{"formula": "AgSe", "sg": "C2/c", "xc": "DFT-r2SCAN", "cell volume per atom [Å^3/atom]": 22.5}
{"formula": "Ag5 La4 Sr1", "sg": "#123", "xc": "DFT-r2SCAN", "cell volume per atom [Å^3/atom]": 28.2}
{"formula": "C2 Co1 Nb4 S4", "sg": "#10", "xc": "DFT-r2SCAN", "cell volume per atom [Å^3/atom]": 14.7}
{"formula": "Cu6 La2 Si3", "sg": "#189", "xc": "DFT-r2SCAN", "cell volume per atom [Å^3/atom]": 17.2}
{"formula": "Ga3 Sc2 Zn3", "sg": "#47", "xc": "DFT-r2SCAN", "cell volume per atom [Å^3/atom]": 16.5}
{"formula": "Cu1 Hg1 Rb1 Se2", "sg": "#13", "xc": "r2SCAN+rVV10", "cell volume per atom [Å^3/atom]": 27.3}
{"formula": "LuOsPO", "sg": "P4/nmm", "xc": "DFT-r2SCAN", "cell volume per atom [Å^3/atom]": 15.1}
{"formula": "La3 Pd2 Sn3", "sg": "#63", "xc": "DFT-r2SCAN", "cell volume per atom [Å^3/atom]": 26.6}
{"formula": "Hf1 Na2 Se6 Y2", "sg": "#12", "xc": "r2SCAN+rVV10", "cell volume per atom [Å^3/atom]": 26.1}
{"formula": "Ce3 S8 Tl4 Y1", "sg": "#166", "xc": "r2SCAN+rVV10", "cell volume per atom [Å^3/atom]": 27.5}
{"formula": "RbKUBr6", "sg": "P-31c", "xc": "r2SCAN+U", "cell volume per atom [Å^3/atom]": 42.7}
{"formula": "K2 O3 Si1", "sg": "#64", "xc": "DFT-r2SCAN", "cell volume per atom [Å^3/atom]": 15.7, "expt.": "K2 O3 Si1 (P21/c): volume 16.80 Å³/atom (diffraction)"}